Calculated properties

- B20 ruthenium monosilicide: HSE theoretical largest eigenvalue gap in the neighborhood of the Fermi level 0.765 eV, theoretical electronic gap between occupied and empty levels 0.765 eV [measured: band gap 0.26 eV (electrical transport)]
- ilmenite-type zinc metatitanate, point defect Na_{Ti}, 1 in 8: PBE0 theoretical largest eigenvalue gap in the neighborhood of the Fermi level 2.538 eV, theoretical electronic gap between occupied and empty levels 2.238 eV, total spin magnetic moment of the cell 3 μ_B, maximum local spin moment 0.573 μ_B [measured: undoped ZnTiO3 (R-3): band gap 3.06 eV]
- monoclinic HgCd₂S₃ (Cm, monoclinic), point defect P_{S} (site 2 of 6), 1 in 18: HSE theoretical largest eigenvalue gap in the neighborhood of the Fermi level 1.337 eV, theoretical electronic gap between occupied and empty levels 0.000 eV
- rhombohedral ScNa₂KBr₆ (R3, rhombohedral), point defect Ti_{Sc}, 1 in 4: MS0 (remark: doubtful) theoretical largest eigenvalue gap in the neighborhood of the Fermi level 1.639 eV